According to GGA-PBEsol, MgGa$_2$Zn$_2$ (I4/mmm, No. 139) has a lowest zone-centre optic mode frequency (negative when imaginary) of 76.04 cm-1.
According to r2SCAN0, TiSnPtSe6 (P312) (at 1.5 GPa) has a computed E$_g$ of 1.54 eV.
At the HISS level, Ti$_4$Ru (R$\bar{3}$m, No. 166) shows a C33 of 371.5 GPa, a C44 of 82.05 GPa, a ν$_H$ of 0.265, a longitudinal sound velocity v$_l$ (polycrystalline) of 6.901 km/s, a transverse sound velocity v$_t$ of the polycrystalline aggregate of 3.901 km/s and an elastic-constant Debye temperature T$_D$ of 515.0 K.
According to GGA-PBEsol, Y$_4$Te$_3$S$_4$ (C2/m, No. 12) (+2.4% [100]/[010] shear strain) has a computed minimum direct energy gap of 1.353 eV.
According to GGA-PBEsol, Zr2PtNiGe2 (P-4m2) has a C13 of 115.0 GPa, a C33 of 242.9 GPa, a C44 of 82.00 GPa, a ν$_H$ of 0.293, a longitudinal sound velocity v$_l$ (polycrystalline) of 5.295 km/s and a transverse sound velocity v$_t$ of the polycrystalline aggregate of 2.863 km/s.
At the GGA-PBEsol level, ordered GaSb$_{0.25}$As$_{0.75}$ (P$\bar{4}$3m, No. 215) (remark: without LO-TO splitting) shows a highest-frequency Γ mode without LO–TO splitting of 249 cm-1.
According to DFT-LDA, Zr3TiIn2C2 (P3m1) has a DOS within ~0.2 eV of E$_F$ of 0.300 states/eV per atom.
According to GGA-PBEsol, Zr6PtAg (Pm-3) has an E$_f$ of -0.32 eV atom⁻¹.
At the r2SCAN meta-GGA level, BaAgSb (P6$_3$/mmc, No. 194) shows a computed E$_g$ of 0.29 eV.
According to rVV10, ordered GeS$_{0.5}$Se$_{1.5}$ (P$\bar{1}$, No. 2) has a V/N of 23.1 Å3/atom.
At the HSE06 hybrid DFT level, ScAl$_2$ (P6/mmm, No. 191) shows a V/N of 18.2 Å3/atom.
At the HSE06 hybrid DFT level, Zr3Pt (Pm-3n) shows a computed E$_g$ of 0.00 eV.
At the r2SCAN meta-GGA level, AgGa (P$\bar{6}$m2, No. 187) (remark: doubtful) shows an average nearest-neighbour interatomic distance of 2.805 Å and a c-axis lattice parameter of 4.438 Å.
At the SCAN+rVV10 level, KSiH3 (P21/m) shows an E$_f$ of -0.20 eV atom⁻¹.
At the MACE-MPA-0 (machine-learned potential) level, Pd2Cu2Sn (I4mm) shows a lowest zone-centre optic mode frequency (negative when imaginary) of 78.25 cm-1.
According to r2SCAN meta-GGA, LaCuO$_3$ (Ama2, No. 40) has a V/N of 13.9 Å3/atom. Experimentally, LaCuO3 (P4/mmm) has a volume of 11.59 Å³/atom (diffraction).